DFT results

According to DFT-PBEsol, a (0 1 0) slab of tungsten molybdenum oxide WMoO4 [Cmmm] (film thickness 14.0 Å) has a surface energy γ of 1.46 J/m^2.
According to DFT-PBE, a (1 1 0) slab of lithium copper hydride LiCuH2 [I-42d] (film thickness 6.0 Å) has a vertical distance between the film's topmost and bottommost nuclei of 5.012 angstrom and a minimum distance between any two atoms of 1.595 angstrom.
At the DFT (r2SCAN) level, the (001) surface of Co4Cu [Immm] (12.2 Å film) shows a calculated bandgap of 0.00 eV.
At the r²SCAN+D3(BJ)-ATM level, the neutral Mo self-interstitial in barium calcium molybdenum oxide Ba2CaMoO6 [I4/m] (calculated in a cell of 30 atoms) shows a calculated width of the largest electronic gap close to EF of 1.169 eV and a calculated HOMO-LUMO energy gap ΔEHL of 0.000 eV.
At the DFT-PBE level, a (1 1 0) slab of chalcopyrite CdSnAs2 (film thickness 6.5 Å) shows a calculated min. direct gap of 0.672 eV. Measurements on bulk CdSnAs2 (I-42d) find a band gap of 0.26 eV.
At the DFT-PBE level, the (11-20) surface of Mg5S3Se2 [R3m] (8.2 Å film) shows an E_vac − E_VBM of 6.30 eV.
At the DFT-PBEsol level, GeSi2C2Sn [P3m1] shows a DOS within ~0.4 eV of EF of 0.119 states/eV per atom.
At the revPBE+D3(BJ) level, Ga3PAs2 [Imm2] (remark: doubtful: it includes the strain energy of another functional's geometry) shows a heat of formation of -0.30 eV per atom.
At the PET-OMat-S (machine-learned potential) level, a (0 1 0) slab of SnSi3CGe3 [Cm] (film thickness 9.5 Å) shows a surface energy γ of 0.68 J/m^2.
At the DFT (r2SCAN) level, the Mg-Cd compound Mg3Cd4 [C2/m] shows a calculated bandgap of 0.00 eV.
According to PET-OMat-S (machine-learned potential), the barium copper nickel arsenide BaCuNiAs2 [I-4m2] has a heat of formation of -0.56 eV per atom.
According to PBE+D3(BJ), an ultrathin sheet of hafnium zirconium selenide HfZrSe4 [C2/m] (2L) has an E_vac − E_VBM of 5.46 eV.